L12 PdAu3; EAM (force field); V/N 16.4 Å³ per atom
hexagonal Sn3P4 (P63/m, hexagonal); PET-OMAD-S (machine-learned potential); V/N 28.6 Å³ per atom
hexagonal close-packed Sn, P = 4.5 GPa; WC; V/N 24.5 Å³ per atom; vs lab value: Sn (I41/amd) at ambient pressure: volume 27.05 Å³/atom (diffraction)
Rh3O4 (Fd-3m); PET-OMat-S (machine-learned potential); V/N 12.0 Å³ per atom
Pt3Cd3In2 (Pmm2); MACE-MPA-0 (machine-learned potential); V/N 18.9 Å³ per atom
1T-PtSe2 (P-3m1); rev-vdW-DF2; V/N 20.6 Å³ per atom; vs lab value: volume 20.18 Å³/atom (diffraction)
orthorhombic Mo2SSe3 (Pmn21, orthorhombic), (001)-plane biaxial strain: -2.4%; rev-vdW-DF2; V/N 19.2 Å³ per atom
tetragonal Li2FeNiO4 (I-4m2, tetragonal), (110)-plane biaxial strain: +0.8%; DFT (PBEsol); V/N 8.2 Å³ per atom